Compound & Space group & System & measured & Theory & Calculated bandgap [eV] \\
\hline
GaSc$_{5}$Te$_{4}$ & I4/m & - & - & LDA & 0.00 \\
FeBr$_{2}$ & C2/m & cell parameters taken from MnBr$_{2}$ & - & r2SCAN+rVV10 & 0.61 \\
P$_{3}$Cl$_{14}$Br & I4/m & - & - & PBEsol & 1.91 \\
ZnTe & P6$_{4}$22 & biaxially strained by -3% in the (10$\bar{1}$0) plane & unstrained ZnTe (phase not stated): band gap 2.25 eV (direct, mainly room-temperature values) & HSE06 & 1.22 \\
Ga$_{2}$ZnIr$_{2}$Co$_{2}$Ru & P4mm & - & - & rVV10 & 0.00 \\
CoLaSiP & P4/nmm & - & - & HSE06 & 0.00 \\
MoS$_{2}$ & P$\bar{6}$m2 & - & - & B3PW91 & 1.97 \\
Ga$_{4}$ZnMgO$_{8}$ & Amm2 & - & Ga4ZnMgO8 (alloy, Fd-3m): band gap 4.75 eV (optical absorption) & LDA & 2.19 \\
RuBaO$_{3}$ & P6$_{3}$mc & biaxially strained by +3% in the (10$\bar{1}$0) plane & - & PBEsol & 0.00 \\
NbCuO$_{3}$ & R$\bar{3}$ & - & NbCuO3 (phase not stated): band gap 2.0 eV (approximate) & PBEsol & 1.20 \\
RhHfP & Pnma & biaxially strained by +1.5% in the (001) plane & - & r2SCAN+SOC & 0.00 \\
MgS & P6$_{3}$mc & input structure in space group P63mc & - & HSE06 & 4.54 \\